optB86b-vdW predicts that rhombohedral Al2NP (space group R3m) (+0.75% biaxial strain parallel to (0001)) has a volume per atom of 15.3 Å3/atom.
DFT (PBE) gives Ruddlesden-Popper Sr2HfO4 a volume per atom of 15.5 Å3/atom.
DFT (PBEsol) gives orthorhombic FeCoPtNi (space group Pmm2) (+1.6% axial strain in the [010] direction) a volume per atom of 12.0 Å3/atom.
DFT (r2SCAN) predicts that monoclinic YSc2InN4 (space group P2/m) (+1.2% biaxial strain parallel to (001)) has a volume per atom of 12.8 Å3/atom.
DFT (PBEsol) gives bcc molybdenum a volume per atom of 15.3 Å3/atom. As measured, Mo (Im-3m) has a volume of 15.59 Å³/atom (diffraction).
DFT (PBEsol) gives tetragonal NiCu3 (space group P4/mmm) a volume per atom of 11.1 Å3/atom.
DFT (PBE) gives triclinic Ga4AlAsPSb3 (space group P1) a volume per atom of 26.6 Å3/atom.
DFT (PBE) predicts that hexagonal MgTe (magnesium telluride) (space group P63mc) (at a pressure of 4.5 GPa) has a volume per atom of 31.0 Å3/atom.